When ordered Ba0.5Sr0.5Ni2 in Immm, #71 is calculated with HSE12s, the calculated energy gap is 0.00 eV.
As measured, PbBi2Te4 (R-3m) has a band gap of 0.23 eV (an indirect gap, at 17 K, by angle-resolved photoemission, on a single crystal). When rucklidgeite (PbBi2Te4) in R-3m is calculated with HSE06 hybrid DFT, the calculated energy gap is 0.99 eV.
We ran DFT-LDA on ZrTe2 in R-3m, #166 (+0.5% biaxial strain in the (0001) plane) and found that its calculated energy gap is 0.00 eV.
We ran WC on Mn3ZnC in Pm-3m, #221 (+2.4% biaxial strain in the (110) plane) and found that its calculated energy gap is 0.00 eV.